Task: estimate the GGA-PBEsol result for Fr2CuAgTiS4 (C222) (+1% uniaxial strain along [010]) (remark: without LO-TO splitting).
Answer: highest optical phonon frequency at Γ 420 cm^-1

Q: What does HSE06 give for ZrRhPdAu (Pmmm) (uniaxially strained by +1.6% along [010])?
A: The atomic volume is 16.2 Å³/atom.

Q: What does GLLB-SC give for GeTiO3 (R-3)?
A: The computed minimum direct band gap is 2.584 eV.

Task: estimate the PBEsol+D3(BJ) result for CaMg2P2 (P-3m1) (uniaxially strained by -3.6% along [0001]).
Answer: atomic volume 20.1 Å³/atom

Measurements on unstrained Sn2S3 (Pnma) find a volume of 23.28 Å³/atom (diffraction).
Q: What does HSE06 give for ottemannite (tin sesquisulfide) (Pnma) (uniaxially strained by +1% along [010])?
A: The atomic volume is 25.3 Å³/atom.

Task: estimate the PET-OMat-S (machine-learned potential) result for YTi5Al4 (P4/mmm) (remark: without LO-TO splitting).
Answer: highest optical phonon frequency at Γ 307 cm^-1

Q: What does GGA-PBEsol give for Mg2BeSe3 (Cc)?
A: The atomic volume is 22.6 Å³/atom.

Measurements on CoNi3 (Fm-3m) find a saturation moment per atom of 0.9 μB (extrapolated to 0 K and infinite field, magnetic induction).
Task: estimate the GGA-PBEsol result for CoNi3 (P4/mmm).
Answer: net magnetization 0.88 μB per atom

Q: What does GGA-PBEsol give for Ti2Pd2GeSi (R3m) (under biaxial strain of +2.4% in the (0001) plane)?
A: The lowest optical-branch frequency at the BZ center (negative for an imaginary mode) is 59.54 cm^-1.

Task: estimate the GGA-PBEsol result for CaZnP (C2/m) (+1% uniaxial strain along [010]).
Answer: lowest optical-branch frequency at the BZ center (negative for an imaginary mode) 124.3 cm^-1

Task: estimate the HSE06 result for WAlSe4 (C2/m).
Answer: formation energy -0.49 eV/atom

Q: What does PET-OMAD-S (machine-learned potential) give for ScLi2Sb (P4/mmm)?
A: The atomic volume is 19.6 Å³/atom.